Simulation summary

A neutral Nb interstitial in NbW2MoSe8 (Pmm2) (24-atom cell, from the pure elements) was studied in PBE+D3(BJ), where its defect formation enthalpy ΔH_f equals 2.86 eV.
Within PET-OMat-S (machine-learned potential), ordered SnTe0.5S0.5 (No. 123) is found to have a cell volume per atom of 29.3 A^3/atom.
The neutral Cl self-interstitial (Cl(i)) in rorisite (CaFCl) (calculated in a cell of 48 atoms) was studied in DFT (LDA), where its total magnetization of the cell equals 1 μ_B and its max. atomic spin moment m_s equals 0.369 μ_B.
the wurtzite zinc sulfide (10-10) surface (No. 186) (film 16.7 angstroms in thickness) was studied in WC (remark: doubtful: it includes the strain energy of another functional's geometry), where its surface energy per unit area equals 0.54 J/m².
Within HSE06@PBE, the t-hafnium oxide (100) surface (film 3.6 angstroms in thickness) is found to have a computed lowest direct bandgap of 5.663 eV. When bulk HfO2 (monoclinic, P21/c) is measured, the smallest direct gap is 5.61 eV (powder, 300 K, diffuse reflectance).
The neutral Se self-interstitial (Se(i)) in Cd3Hg3Se5Te (No. 156) (calculated in a cell of 36 atoms) was studied in DFT-PBEsol, where its maximum change in position of a host atom equals 1.009 Å.
Within DFT-PBEsol, Ni substituting for Pt in RhPt (R-3m) (25% Ni) (remark: doubtful) is found to have a total magnetization of the cell of 1.829 μ_B.
Within DFT-PBE, MgGeO3 (magnesium metagermanate) (No. 12) is found to have an a of 12.12 Å, a unit-cell parameter b of 3.040 Å, a c of 6.163 Å, a theoretical density of 4.412 g cm⁻³, a mean NN distance of 1.869 Å and a conventional-cell β of 106.1 °. In the lab, MgGeO3 (ilmenite, R-3) shows a density of 4.97 g/cm³.